Computed values

crystal, space group, case, measured, functional, remark, computed band gap [eV]
aluminum antimonide, #216, -, band gap = 1.63 eV (zincblende), HSE06@PBE, -, 1.7
MoSSe, P63mc, -, "MoSSe (P3m1): optical gap = 1.78 eV (film, 1 layer, 0 K, photoluminescence of the neutral exciton)", r²SCAN, -, 0.8
SrGeTeS6(11-20), #149, slab thickness = 9.5 Å, -, GGA-PBEsol, "doubtful: the cells may differ in a second way, such as a distortion that only some of them made, so their differences needn't come from the stated change", 0.0
tungsten diselenide, -, 2D sheet, -, HSE06@PBE, -, 2.1
GeSi5N8, Pm, -, -, HSE06@PBE, -, 5.6
lutetium(0001), #194, slab thickness = 13.7 Å, "bulk Lu (P63/mmc): band gap = 0 eV (a metal, no gap)", MS2, -, 0.0
AlCuAg(100), #44, slab thickness = 6.0 Å, -, GGA-PBEsol, -, 0.0
AgZrGe(001), #139, slab thickness = 14.3 Å, -, GGA-PBEsol, -, 0.0
ordered W0.5Mo0.5Se2, #51, -, "W0.5Mo0.5Se2 (monolayer, P63/mmc): optical gap = 1.57 eV (monolayer, 300 K, photoluminescence)", GLLB-SC, -, 1.2
Hg2ZnTe3, Imm2, "(010) surface, 13.7 Å film", -, GGA-PBE, -, 0.5
Rh2LiAs(110), #225, slab thickness = 4.1 Å, -, BLYP, -, 0.0
WSiC2, R3m, "(11-20) surface, 6.2 Å film", -, GGA-PBEsol, doubtful: the gap is so narrow that the bands may be crossed or inverted, 0.1